DFT results

crystal  space group  system  functional  result  lab value
CaCd2P2  P-3m1  -  DFT-HSE06  theoretical lowest direct bandgap 1.60 eV  band gap 1.58 eV (powder, photoluminescence)
CaMgZnBi2  P3m1  -  HSE06+D3  theoretical lowest direct bandgap 0.39 eV; volumetric mass density 6.77 g/cc; energy above the lowest-energy combination of other phases 17 meV atom⁻¹  -
LiAgAl2S4  Pc  -  DFT-HSE06  theoretical lowest direct bandgap 4.24 eV  -
Zr2SeS3  P-3m1  -  DFT-HSE06  theoretical lowest direct bandgap 1.56 eV  -
LiTaNi2Sb2  I-42d  -  DFT-HSE06  theoretical lowest direct bandgap 0.81 eV  -
Li3AgO2  Ibam  -  r2SCANh  theoretical lowest direct bandgap 3.10 eV; volumetric mass density 4.29 g/cc; energy above the lowest-energy combination of other phases 93 meV atom⁻¹  -
ordered Cs0.5Rb0.5Se  P-62m  -  DFT-HSE06  theoretical lowest direct bandgap 2.10 eV  -
ordered Cs0.5Li0.5I  P4/nmm  -  DFT-HSE06  theoretical lowest direct bandgap 4.88 eV; volumetric mass density 3.84 g/cc; energy above the lowest-energy combination of other phases 13 meV atom⁻¹  -
TlAuS2  P4/mbm  -  DFT-r2SCAN  theoretical lowest direct bandgap 0.80 eV  -
Ba2SnBr6  P-3m1  -  DFT-HSE06  theoretical lowest direct bandgap 3.42 eV  -
BaSrAl4O8  Imm2  -  DFT-r2SCAN  theoretical lowest direct bandgap 5.42 eV  -
RbCuMoS4  I-4  -  DFT-HSE06  theoretical lowest direct bandgap 2.49 eV  -
rock-salt manganese telluride  -  -  DFT-HSE06  theoretical lowest direct bandgap 1.86 eV  MnTe (NiAs type, P63/mmc): smallest direct gap 1.3 eV (approximate)
La3BN4  R-3c  -  r2SCANh  theoretical lowest direct bandgap 2.10 eV; volumetric mass density 6.65 g/cc  -
Ca2La2N3I  R-3m  NM calculation  DFT-HSE06  theoretical lowest direct bandgap 1.71 eV; volumetric mass density 5.32 g/cc  -
CsNa2Bi  Fm-3m  -  DFT-HSE06  theoretical lowest direct bandgap 0.63 eV  -